Calculated properties

compound	space group	functional	mean atomic volume [Å³/atom]	observed
B11 TiAu	P4/nmm	PBEsol	16	TiAu (Pm-3m): volume = 17.23 Å³/atom (diffraction)